DFT results

r2SCAN run on beta-germanium(IV) nitride (space group P6₃/m), (10-10) in-plane biaxial strain of -3% finished: min. optical phonon freq. at Γ (imag. as negative) = 111.5 1/cm, ⟨ε∞⟩ = 4.680, directionally averaged long-wavelength refractive index = 2.163; vs measured: unstrained Ge3N4 (Fd-3m): refractive index = 2.4 (Brillouin scattering combined with laser ultrasonics)
PBEsol run on Zn₂Al₂Ba (space group I4/mmm) finished: min. optical phonon freq. at Γ (imag. as negative) = 104.9 1/cm, phonon-induced electrical resistivity parallel to the basal plane at 300 K = 15.85 μΩ·cm, c-axis resistivity due to electron-phonon scattering at 300 K = 24.80 μΩ·cm, dimensionless electron–phonon coupling λel-ph = 0.435, electron mean free path at 300 K = 8.039 nm
PET-OMAD-S (machine-learned potential) run on HgMgGe₂As₄ (space group I-4), uniaxial ε_[001] = +2.4%, ε⊥ = 0 finished: min. optical phonon freq. at Γ (imag. as negative) = 34.19 1/cm
r2SCAN run on palmierite-type Nb₂Ba₃O₈ (space group R-3m) finished: min. optical phonon freq. at Γ (imag. as negative) = -48.90 1/cm, ⟨ε∞⟩ = 3.560, directionally averaged long-wavelength refractive index = 1.887, optical birefringence (extraordinary minus ordinary) = 0.031